Calculated properties

DFT-PBEsol run on anatase TiO2 finished: theoretical minimum vertical band gap = 2.431 eV [observed: smallest direct gap 3.5 eV (anatase)]
DFT-PBEsol run on PbI2, ultrathin sheet finished: valence band maximum below the vacuum level = 6.32 eV
DFT (LDA) run on HgZn5Te6 [#6] finished: atomic volume = 29.0 Å³/atom
DFT-PBEsol run on CaMgW2O8 [#82] (remark: doubtful) finished: hole effective mass (harmonic mean over directions) = 1.931 m_e
DFT-PBEsol run on TiCoZn2 [#123] finished: ρ_calc = 7.566 g cm⁻³, mean NN distance = 2.516 angstrom, a = 2.822 angstrom, lattice constant c = 6.547 angstrom, average of the 8 shortest interatomic distances from the Co site = 2.445 angstrom
PET-OMAD-S (machine-learned potential) run on Sc2InN3 [#164], +1% biaxial strain in the (10-10) plane finished: strain energy E_s = 2.790 meV per atom, ⟨σ_∥⟩ (tension positive) = 3.820 GPa
DFT-PBE run on Ga3LuO6 [#146] finished: theoretical minimum vertical band gap = 2.848 eV
DFT-PBE run on Ca3ReH7 [#194] finished: atomic volume = 13.2 Å³/atom
PET-MAD-S 1.6 (machine-learned potential) run on Y2Se2HI [#25] finished: minimum optical phonon frequency ω_min at the Γ point (imaginary modes negative) = 33.33 cm⁻¹
PBE+D4 run on In2Ga5P2Sb5 [#8] finished: atomic volume = 27.8 Å³/atom
DFT-PBEsol run on 15R-ZnS [#160], +6.75% shear strain between [11-20] and [1-100] finished: theoretical VBM–CBM gap = 1.94 eV [observed: unstrained ZnS (β, F-43m): band gap 3.6 eV (0 K)]
PET-OMat-S (machine-learned potential) run on PtNiSi2 [#99], +2% uniaxial strain along [100] finished: atomic volume = 13.3 Å³/atom
rigid-ion Morse (force field) run on ZrGeO4 [#59] (remark: without LO-TO splitting) finished: top zone-centre optical mode = 1031 cm⁻¹ [observed: ZrGeO4 (I41/a): highest zone-centre phonon 802 cm⁻¹ (powder, Raman spectroscopy)]
MACE-MPA-0 (machine-learned potential) run on Cs4InVP4 [#23] finished: minimum optical phonon frequency ω_min at the Γ point (imaginary modes negative) = 39.98 cm⁻¹
DFT-PBE run on SnSi4C3Ge2 [#160], at 3 GPa finished: atomic volume = 15.3 Å³/atom
HSE06@PBE run on Hf4Se3S5, sheet, -2.4% biaxial strain in its plane finished: EA = 4.92 eV
DFT (r2SCAN) run on TaW2Mo2C5 [#156], +1.5% shear strain between [0001] and [1-100] finished: mean NN distance = 2.182 angstrom, minimum first-shell distance around Ta = 2.238 angstrom, distance from Ta to its farthest first-shell neighbor = 2.288 angstrom
DFT-PBEsol run on InBNSb [#156], +1.5% biaxial strain in the (11-20) plane, other dimensions held finished: Fermi-level density of states = 0.178 states/eV per atom, strain energy E_s = 5.437 meV per atom, ⟨σ_∥⟩ (tension positive) = 3.317 GPa
PET-OMat-S (machine-learned potential) run on Ge5Sn3 [#156] finished: formation enthalpy = 0.04 eV per atom
PET-OMat-S (machine-learned potential) run on Pb6OTe5 [#12], +1.2% biaxial strain in the (001) plane finished: atomic volume = 34.2 Å³/atom
DFT-PBEsol run on PdSb2 [#15] finished: formation enthalpy = -0.21 eV per atom
DFT-PBE run on TiGe2 [#139] finished: formation enthalpy = -0.26 eV per atom
RPBE run on La2ScAlO6 [#123] finished: hole effective mass (harmonic mean over directions) = 0.752 m_e
revTPSS run on Sn3Ge4Si3 [Cm], +1% biaxial strain in the (11-20) plane finished: strain energy E_s = 2.140 meV per atom, ⟨σ_∥⟩ (tension positive) = 1.287 GPa